DFT results

* orthorhombic VO2 (No. 63): r²SCAN+U volume 18.3 Å³ per atom [measured: VO2 (P21/c): volume = 9.84 Å³/atom (diffraction)]
* Mn4Al (P41212), transition: Néel: r²SCAN disordered spins MFA antiferromagnetic ordering temperature T_N from disordered magnetic moments 948 K
* triclinic NaMnO3 (No. 1): r²SCAN+rVV10 density 3.58 g/cm3, cohesion energy 4.37 eV per atom
* orthorhombic CeOs2B2 (No. 70): DFT-PBE magnetic moment per atom 0.00 μ_B/atom
* rhombohedral KZrTe2 (No. 160): r²SCAN+rVV10 largest local moment 0.56 μB, saturation magnetisation μ_0M_s 0.00 T, lowest energy among non-FM spin configurations, referenced to FM -1.3 meV per magnetic atom
* tetragonal Sn2AsSe (No. 123): DFT-PBE density 6.22 g/cm3, energy relative to competing phases 42 meV atom⁻¹, cohesion energy 3.19 eV per atom, Fermi-level density of states 0.45 per eV per atom
* monoclinic Si5TeO12 (No. 5): DFT-r2SCAN computed E_g 4.29 eV
* CuV3S6 (R3): DFT-r2SCAN volume 17.7 Å³ per atom